## Al3GaN4 in R-3m
r2SCAN results
theoretical bandgap: 3.83 eV
experiment: Al0.75Ga0.25N (alloy, wurtzite, P63mc): band gap 5.25 eV (film, 300 K, deep-UV photoluminescence)

## GaHfS in P4/nmm
HSE06 results
theoretical bandgap: 0.00 eV

## tricopper antimonide (Cu3Sb) in P63/mmc
HSE06 results
theoretical bandgap: 0.00 eV

## AlIn5As6 in P3m1, ε_[1-100] = -0.75%, uniaxial
LDA results
theoretical bandgap: 0.00 eV

## SnPb2F8 in C2/m
LDA results
theoretical bandgap: 3.69 eV

## CsRbK4Te2H2 in I4/mmm, -4.5% uniaxial strain along [110]
r2SCAN results
theoretical bandgap: 2.72 eV

## ZnHf3N in Pm-3m
HISS+SOC results
theoretical bandgap: 0.00 eV

## InAlN2 in R-3m
r2SCAN results
theoretical bandgap: 2.49 eV
experiment: Al0.5In0.5N (alloy, wurtzite, P63mc): optical gap 2.56 eV (film, sputtered on sapphire, degenerate n-type 10^20-10^21 cm-3, Burstein-Moss shifted)

## TaRb3S2Se2 in Fmm2
AM05 results
theoretical bandgap: 2.42 eV

## AuYC2 in Amm2, in the YRhC2 lattice
HSE06 results
theoretical bandgap: 0.00 eV

## InAu5 in C2/m
mBEEF results
theoretical bandgap: 0.00 eV

## Zn3HgS3Te in R3m, ε_[1-100] = -0.8%, uniaxial
r²SCANh+SOC results
remark: doubtful: the gap is so narrow that the bands may be crossed or inverted
theoretical bandgap: 0.09 eV

## Al2Cu2PtIrTa2 in P-4m2
HSE06 results
theoretical bandgap: 0.00 eV

## stannite Cu2CdSiTe4 in I-42m
HISS+SOC results
theoretical bandgap: 1.46 eV

## Al2B3N4P in Imm2
r2SCAN results
theoretical bandgap: 1.38 eV

## Ca4SbAs in P4/mmm
HSE12 results
theoretical bandgap: 0.00 eV

## NbGa3 in I4/mmm, -0.8% uniaxial strain along [001]
HSE06 results
theoretical bandgap: 0.00 eV

## MoZr3C2N2 in P-6m2
HSE06 results
theoretical bandgap: 0.00 eV

## gallium antimonide (GaSb) in R-3m
HSE06 results
theoretical bandgap: 0.52 eV
experiment: GaSb (F-43m): band gap 0.67 eV (direct)

## Al2BP3 in P3m1, -0.5% (0001) biaxial strain
PBEsol results
theoretical bandgap: 0.77 eV

## AuPd in P3m1
WC results
theoretical bandgap: 0.00 eV

## Na2RbH3 in Immm
DD-PBE0 results
theoretical bandgap: 5.53 eV

## Na3Fr2I2Cl3 in Cm
HSE06 results
theoretical bandgap: 4.52 eV

## CuGa3P2S2 in P-4m2
PBEsol results
theoretical bandgap: 0.68 eV